Simulation summary

## GeNi2SiZr in I4mm, #107, (1+1) SL
revTPSS results
remark: doubtful: it includes the strain energy of another functional's geometry
ΔH_f: -0.79 eV/atom

## TiMoCu in P4/nmm
DFT (r2SCAN) results
calculated electronic band gap: 0.00 eV

## Ga2SeTe, 2D sheet, bilayer, parallel stacking, Se above a hollow site
rev-vdW-DF2 results
remark: doubtful
ionization potential (IP): 4.99 eV

## CsScO2 in R-3m
DFT (r2SCAN) results
Θ_D (elastic): 427.8 K

## Ag2AuIn in P3m1, #156
WC results
mean density of states in a window of roughly ±0.4 eV centred on E_F: 0.259 states/eV per atom

## AuCO3 in R-3c, #167
rSCAN results
remark: doubtful: it includes the strain energy of another functional's geometry
ΔH_f: -0.67 eV/atom

## GePd4Si in P4/mmm, #123
MACE-MPA-0 (machine-learned potential) results
ΔH_f: -0.55 eV/atom

## AlAuSn in P4_2/mmc, #131, (1+1) SL
DFT (r2SCAN) results
average volume per atom: 21.6 Å3/atom

## Cs2NiRhS4 in P2/m, #10, (3+3) SL
r2SCAN+rVV10 results
remark: doubtful: it includes the strain energy of another functional's geometry
ΔH_f: -0.84 eV/atom

## FeHf6Se2 in P-62m, #189
HSE12 results
calculated electronic band gap: 0.00 eV

## Ir5Ta3Ti3W in Cmm2, #35, (1+1) SL
HISS results
mean density of states in a window of roughly ±0.4 eV centred on E_F: 0.334 states/eV per atom

## PbSnSSe in Cm
r2SCAN+rVV10 results
S–neighbour distance averaged over the 3 closest atoms: 2.728 Å

## Ta2Pd in I4/mcm
hybrid DFT (HSE06) results
remark: doubtful: it includes the strain energy of another functional's geometry
ΔH_f: -0.15 eV/atom

## BaO6PbTi2 in P4mm, #99, (2+2) SL
DD-PBE0 results
median energy of optical excitations: 7.548 eV

## Mo2Ta in Fd-3m, #227
PET-OMat-S (machine-learned potential) results
average volume per atom: 17.2 Å3/atom

## Ag2Se2SiTe in Cmc2_1, #36
mBEEF results
median energy of optical excitations: 4.506 eV

## CsCu2RbSSe in Cm, #8, (2+2) SL
hybrid DFT (HSE06) results
Cs–neighbour distance averaged over the 9 closest atoms: 3.715 Å
Rb–neighbour distance averaged over the 9 closest atoms: 3.665 Å

## A-neodymium oxide
DFT-PBEsol results
average volume per atom: 14.5 Å3/atom
measured: Nd2O3 (P321): volume 15.35 Å³/atom (diffraction)

## CaO6SrTi2 in P4/mmm, #123, (1+1) SL
hybrid DFT (HSE06) results
median energy of optical excitations: 8.517 eV

## CdHg2S4Zn in Cm, #8, (1+1) SL
Stillinger-Weber (force field) results
K_0: 67 GPa

## Cu2Pd3Sb in Cmmm, #65
PET-MAD-S 1.6 (machine-learned potential) results
K_0: 129 GPa

## CuNiSn4 in P4/mmm, #123
DFT (LDA) results
remark: doubtful: it includes the strain energy of another functional's geometry
ΔH_f: -0.11 eV/atom

## HgSe2Sn, 2D sheet, bilayer, parallel stacking, Se over Se
DFT (LDA) results
remark: doubtful
ionization potential (IP): 4.46 eV

## AgCo8Fe in P2/m, #10, (1+1) SL
MACE-MPA-0 (machine-learned potential) results
K_0: 171 GPa

## CrAs2 (chromium diarsenide) in P6_3/mmc, #194
TASK results
R(589 nm): 46.29 %
refractive index n (λ = 589 nm): 4.511
589 nm extinction coefficient: 1.795
refractive index n (λ = 193 nm): 1.350
193 nm extinction coefficient: 2.787

## CuGaHg2S2Se2 in Cm, #8, (2+2) SL
SevenNet-0 (machine-learned potential) results
ΔH_f: -0.34 eV/atom

## Ge3Si3Y2 in Amm2, #38, (1+1) SL
DFT (r2SCAN) results
mean density of states in a window of roughly ±0.4 eV centred on E_F: 0.308 states/eV per atom

## CoIrSi3V in R3m, #160, (1+1) SL
SevenNet-0 (machine-learned potential) results
remark: doubtful: it relaxed to a cell whose proportions differ from the given one's by over 8%
ΔH_f: -0.45 eV/atom

## BiLuO2Y in Cmmm, #65, (1+1) SL
LAK results
ΔH_f: -2.86 eV/atom

## CdCsLaS3 in Cmcm, #63
DFT (r2SCAN) results
ΔH_f: -1.73 eV/atom

## Ba4CdZn in P4/mmm, #123, (1+1) SL
PET-OMAD-S (machine-learned potential) results
isotropic shear modulus μ (Hill approximation): 11.87 GPa
E_VRH: 27.71 GPa
ν (Hill average): 0.167
polycrystalline longitudinal elastic wave velocity v_l: 2.490 km/s
transverse elastic wave velocity in the polycrystal: 1.574 km/s
Θ_D (elastic): 148.3 K

## Co2CrRu in I-4m2, #119
RPA@PBEsol results
remark: doubtful: it includes the strain energy of another functional's geometry
ΔH_f: 0.14 eV/atom